Zr5GaBi2 (I4/mcm, no. 140) by r2SCAN+rVV10 → volume per atom 22.0 Å³ per atom
Zn2Sb2S5 (Pm, no. 6) by r2SCAN+rVV10 → volume per atom 23.2 Å³ per atom
K2NiF4-type Sr2VO4 by hybrid DFT (HSE06) → volume per atom 13.2 Å³ per atom; vs measured: volume = 13.22 Å³/atom (diffraction)
Sr3PtN2S2 (Pm, no. 6) by DFT (r2SCAN) → volume per atom 24.2 Å³ per atom
Ta3Te5 (P21/m, no. 11) by DFT (r2SCAN) → volume per atom 29.7 Å³ per atom
PrZrCl7 (C2/m, no. 12) by r2SCAN+rVV10 → volume per atom 28.2 Å³ per atom
Sr2Cu8Fe6O15 (C2) by r2SCAN+U → volume per atom 14.1 Å³ per atom
Zr2Re3Zn (R-3m, no. 166) by DFT (r2SCAN) → volume per atom 17.0 Å³ per atom